DFT results

Calculations on hexagonal xenon (Xe) [P63/mmc] (under 6 GPa pressure) with HSE06+D3 yield a calculated lowest direct bandgap of 7.837 eV. When Xe (solid, Fm-3m) at ambient pressure is measured, the band gap is 9.28 eV (exciton absorption spectrum).
With GW (G0W0 from HSE06), we obtain for trigonal Al4Ga2P5As [P3m1] a calculated lowest direct bandgap of 2.957 eV.
With HSEsol, we obtain for orthorhombic Ga2AlN3 [Cmc21] (fixed AlIn2N3 cell) a calculated lowest direct bandgap of 2.339 eV. When Ga2AlN3 (alloy, P63mc) is measured, the band gap is 4.09 eV (film, photoluminescence peak).
Calculations on rhombohedral Hg2Mg3STe4 [R3m] with vdW-DF3-opt2 yield a calculated lowest direct bandgap of 0.278 eV.
Calculations on monoclinic Bi2SrO4 [C2/m] with HSE06+D3(BJ) yield a calculated lowest direct bandgap of 3.808 eV.
Calculations on triclinic C18H14O2Se2 [P-1] (under biaxial strain of +0.75% in the (010) plane) with HSE06+D3(BJ) yield a calculated lowest direct bandgap of 1.524 eV.
Calculations on rhombohedral AlSc3O6 [R3] with GW (G0W0 from r²SCAN) yield a calculated lowest direct bandgap of 7.018 eV and a median energy of optical transitions of 10.88 eV.
With HSE06, we obtain for Ag2CdSnTeS2Se [Cm] (-1.2% uniaxial strain along [010]) a calculated lowest direct bandgap of 0.769 eV, an E_strained − E_unstrained of 0.630 meV/atom and a σ_uniaxial (tensile > 0) of -0.569 GPa.
Calculations on monoclinic C6N12O16 [P21/c] (under 3 GPa pressure) with r²SCAN+D3(BJ) yield a calculated lowest direct bandgap of 2.822 eV.
With r²SCAN0, we obtain for chalcopyrite copper gallium selenide a calculated lowest direct bandgap of 2.226 eV. Measurements on it find a band gap of 1.6 eV.
With N12-SX, we obtain for monoclinic AgCNS [C2/c] (under uniaxial strain of +1.5% in the [100] direction) a calculated lowest direct bandgap of 3.718 eV.
Calculations on orthorhombic Al3InPSb3 [Pmm2] with DSH yield a calculated lowest direct bandgap of 1.054 eV.